crystal	symmetry	system	expt.	functional	remark	result
Sr2MnO3 (strontium manganese oxide)	Immm	-1% uniaxial strain parallel to [010]	-	DFT (r2SCAN)	-	V/N 14.7 Å³ per atom
Bi1 Mg4 P2 Rb1	P4/mmm	-	-	PET-OMat-S (machine-learned potential)	-	bulk modulus 25 GPa
Ge1 Li2 Pb1 S3 Se1	Cm	-	-	optPBE-vdW	-	ΔEf -0.92 eV atom⁻¹
D022 WNi3	-	-	-	DFT (r2SCAN)	-	crystallographic density Dx 12.89 g/cm³; average distance from each atom to its closest neighbor 2.510 Å; cell parameter a 3.550 Å; c-axis lattice parameter 7.355 Å; W-site bond length averaged over the 12 nearest neighbours 2.541 Å
K2ZrO3	Cmmm	-	K2ZrO3 (Pnma): density 3.3 g/cm³ (single crystal, X-ray density, X-ray diffraction)	hybrid DFT (HSE06)	-	crystallographic density Dx 3.735 g/cm³; average distance from each atom to its closest neighbor 2.241 Å; cell parameter a 4.554 Å; unit-cell parameter b 12.98 Å; c-axis lattice parameter 3.270 Å; K-site bond length averaged over the 5 nearest neighbours 2.645 Å
Hf2ZrCuN (hafnium zirconium copper nitride)	P4/mmm	-	-	DFT-PBEsol	-	elastic tensor component C33 343.3 GPa; elastic tensor component C44 69.89 GPa; polarization-averaged intraband plasma energy 4.210 eV; in-plane Drude plasma frequency 4.101 eV; ħω_p,c 4.420 eV; (ρλ)_avg over directions 13.99 10⁻¹⁶ Ω m²
strontium aluminosilicate	P-3	-	SrAl2Si2O8 (phase not stated): refractive index 1.586 (at 589 nm, greatest principal value)	HSE06+BSE	-	ground-state direct-exciton binding energy 1.008 eV; spectral position of the lowest-energy bright exciton 5.829 eV; n(589 nm) with excitonic effects 1.661
PtNiTe4 (platinum nickel telluride)	P2/m	-	-	DFT (r2SCAN)	-	DOS near EF (about ±0.4 eV) 0.455 states/eV per atom
SnPtS4 (tin platinum sulfide)	P2/m	-	-	DFT (r2SCAN)	-	S-site bond length averaged over the 3 nearest neighbours 2.488 Å
As3 In4 N1	Cm	-	-	optB86b-vdW	doubtful: it includes the strain energy of another functional's geometry	ΔEf -0.04 eV atom⁻¹
CaLaRu2Sn2 intermetallic	P4mm	-	-	MACE-MPA-0 (machine-learned potential)	-	V/N 25.0 Å³ per atom
YCu2Al3	P6/mmm	+3% shear strain between [0001] and [11-20]	-	r2SCAN+SOC	-	DOS near EF (about ±0.2 eV) 0.237 states/eV per atom; energy relative to the unstrained structure 4.022 meV atom⁻¹; shear stress τ 2.612 GPa
Co2ZrGe2	I4/mmm	-	-	DFT-PBEsol	-	DOS near EF (about ±0.2 eV) 0.621 states/eV per atom; isotropic shear modulus μ (Hill approximation) 87.76 GPa; isotropic Young's modulus in the Voigt–Reuss–Hill (VRH) scheme 226.3 GPa; elastic tensor component C11 270.2 GPa; elastic tensor component C12 127.5 GPa; elastic tensor component C13 130.1 GPa
PdIrGe2 (palladium iridium germanide)	Pmc21	-	-	SevenNet-l3i5 (machine-learned potential)	without LO-TO splitting	highest-frequency Γ mode without LO–TO splitting 212 cm⁻¹
Cu3ZnGa2 intermetallic	P4/mmm	-	-	DFT (r2SCAN)	-	crystallographic density Dx 8.409 g/cm³; average distance from each atom to its closest neighbor 2.566 Å; cell parameter a 3.053 Å; c-axis lattice parameter 8.380 Å; Cu-site bond length averaged over the 8 nearest neighbours 2.571 Å
Ge3 Mo1 Si1 W1	Amm2	-	-	PET-OMAD-S (machine-learned potential)	-	isotropic shear modulus μ (Hill approximation) 140.3 GPa; isotropic Young's modulus in the Voigt–Reuss–Hill (VRH) scheme 336.3 GPa; Voigt-Reuss-Hill Poisson ratio ν_VRH 0.199; longitudinal sound speed in the polycrystalline material 6.092 km s⁻¹; shear sound speed (polycrystalline) 3.735 km s⁻¹; θD^el 503.7 K
LiBeP (lithium beryllium phosphide)	P63/mmc	-	-	DFT-PBEsol	doubtful	c-axis lattice thermal conductivity at 300 K 2.040 W/(m·K)
MgV2Te4 (magnesium vanadium telluride)	C2/m	-	-	SOGGA	-	V/N 24.2 Å³ per atom
CdIn4Bi4S	R3m	-	-	DFT (r2SCAN)	-	V/N 36.0 Å³ per atom
hafnium trisulfide	P21/m	sheared by +1.8% between the [100] and [010] axes	HfS3 (monoclinic ZrSe3-type, P21/m): smallest direct gap 2.3 eV (nanostructure, UV-vis-NIR absorption)	r2SCAN+D3(BJ)	-	theoretical minimum direct energy gap 1.464 eV
Cd4Zn2Se5Te	Cm	-	-	BLYP+D3(BJ)	-	hole conductivity effective mass (directional harmonic mean) 0.210 mₑ
La3 S1 Te2	P-3m1	under 2 GPa	-	DFT (r2SCAN)	-	V/N 30.3 Å³ per atom
Ni2GaZn intermetallic	P63/mmc	-	-	MACE-MPA-0 (machine-learned potential)	without LO-TO splitting	highest-frequency Γ mode without LO–TO splitting 242 cm⁻¹
ScGaN2 (scandium gallium nitride)	Cmmm	-	-	DFT (LDA)	-	ΔEf -1.27 eV atom⁻¹
Mg2HgZn2Te5	R3m	+4.5% shear strain between [0001] and [11-20]	-	MVS	-	theoretical minimum direct energy gap 2.164 eV
B1 Ga1 N1 P1	P3m1	biaxially strained by -2.4% in the (0001) plane	-	DFT-PBEsol	-	lowest q = 0 optical phonon frequency ν_opt (minus sign if imaginary) 157.3 cm⁻¹; average lattice thermal conductivity at 300 K 180.6 W/(m·K); basal-plane (⊥ c) lattice thermal conductivity at T = 300 K 210.1 W/(m·K); c-axis lattice thermal conductivity at 300 K 121.8 W/(m·K); average lattice thermal conductivity of the isotopically pure crystal at 300 K 195.8 W/(m·K)
RhRu3 intermetallic	P63/mmc	-	-	SevenNet-l3i5 (machine-learned potential)	-	lowest q = 0 optical phonon frequency ν_opt (minus sign if imaginary) 86.03 cm⁻¹
ZrTaNb intermetallic	I4mm	using the TiTaNb cell parameters	-	r2SCAN-L	-	theoretical band gap 0.00 eV
C5 Ge1 Si6	P31m	-	-	PET-OMat-S (machine-learned potential)	-	ω_max(Γ) of the simulation cell 792.9 cm⁻¹; mixing energy relative to SiC and SiGe in the P63mc structure 200.6 meV atom⁻¹
Ru2CuAl intermetallic	P4mm	-	-	HISS	-	V/N 12.7 Å³ per atom
ScSbO4	Cmmm	-0.8% uniaxial strain along [010]	-	hybrid DFT (HSE06)	-	theoretical band gap 3.37 eV
Cd6 S1 Se1 Te4	Cm	-	-	DFT (r2SCAN)	-	average electron effective mass 0.10 mₑ